Computed values

DFT-PBEsol gives CoPt2NiAl4 (space group I4mm) a DOS within ~0.2 eV of E_F of 0.425 states/eV per atom, a spin polarization around the Fermi energy of 9.71 % and a highest spin moment of any atom of 0.542 Bohr magnetons.
DFT-r2SCAN gives IrCo3Si4 (space group R3) (uniaxial [0001] strain of -1%) (remark: without LO-TO splitting) a highest-frequency Γ mode without LO–TO splitting of 444 cm^-1.
DFT-PBEsol gives Hf3SnO8 (space group I212121) a V/N of 13.8 Å³ per atom.
TASK predicts that InAlS3 (space group Cm) (-3% [010] uniaxial strain, lateral dimensions fixed) has a CBM effective mass of 0.40 m0.
SCAN predicts that CoIn3 (space group P42/mnm) (biaxial ε_∥ = +1.5%, (001) plane) has a DOS within ~0.4 eV of E_F of 0.404 states/eV per atom.
EAM (force field) gives Fe2Co3Pt (space group Cmmm) (biaxial ε_∥ = +1.6%, (100) plane) a V/N of 11.6 Å³ per atom.
DFT-PBEsol gives Zr3TiSe8 (space group Pmm2) a V/N of 25.7 Å³ per atom.
DFT-PBE gives MnPdCo2 (space group P4mm) (-0.75% uniaxial strain along [001]) a magnetic moment of 1.75 μ_B/atom.
DFT-PBEsol gives TaNbC2 (space group C2/m) (uniaxial [001] strain of +1.6%) a DOS within ~0.2 eV of E_F of 0.347 states/eV per atom, a strain energy of 3.923 meV per atom and an axial stress under uniaxial loading (tensile positive) of 7.604 GPa.
DFT-PBE predicts that Ta2O5 (space group Pmm2) has an E_form of -2.81 eV per atom. In experiments on Ta2O5 (β), the formation enthalpy is -489 kcal/mol (powder, 298.15 K, combustion bomb calorimetry).
DFT-PBEsol gives TiCo2Al (space group P4/mmm) (uniaxial [001] strain of -0.8%) a DOS within ~0.2 eV of E_F of 0.668 states/eV per atom, an average Fermi velocity of 2.928 10⁵ m/s, a strain energy of 0.619 meV per atom and an axial stress under uniaxial loading (tensile positive) of -2.079 GPa.
PBE+D3 gives wurtzite CdTe (space group P63mc) a calculated energy gap of 0.60 eV. Experimentally, CdTe (P63mc) has a band gap of 1.47 eV (film, UV-Vis absorption).
HSE06@PBE gives Ga2AlN3 (space group P63mc) a calculated energy gap of 3.84 eV. Experimentally, Ga2AlN3 (alloy, P63mc) has a band gap of 4.09 eV (film, photoluminescence peak).
DFT-PBE gives MnFeCo (space group I4mm) a DOS within ~0.2 eV of E_F of 1.159 states/eV per atom, an average Fermi velocity of 2.779 10⁵ m/s, a spin polarization around the Fermi energy of 36.47 % and a highest spin moment of any atom of 2.365 Bohr magnetons.
rSCAN gives RuSi2 (space group Fm-3m) a V/N of 14.9 Å³ per atom.
BKS (force field) gives SiO2 (silica) (space group I41/amd) a ΔE (vs. C2/c phase) of -43.28 meV per atom.
DFT-PBE gives B2PN (space group P-4m2) a calculated smallest direct gap of 0.475 eV.
WC predicts that TiSiC2 (space group P63mc) has a calculated smallest direct gap of 1.196 eV.
revPBE gives Sn3S4Se2 (space group P3m1) a CBM effective mass of 0.37 m0.
DFT-PBEsol predicts that BiPTa2O4Te4 (space group Cm) (remark: doubtful: the gap is so narrow that the bands may be inverted) has a CBM effective mass of 0.24 m0.
DFT-HSE06 predicts that In2Ga2Se3Te (space group P3m1) has a calculated energy gap of 0.64 eV.
DFT-PBEsol predicts that GaSn2 (space group Fm-3m) (remark: doubtful) has a DOS within ~0.2 eV of E_F of 0.631 states/eV per atom and an average Fermi velocity of 9.691 10⁵ m/s.
GLLB-SC gives MgCd2ZnSe4 (space group I-4) a hole effective mass (harmonic mean over directions) of 0.354 m0.
DFT (LDA) predicts that SnPbSi2Ge4 (space group I-4) (+2% biaxial strain in the (001) plane) has a V/N of 24.5 Å³ per atom.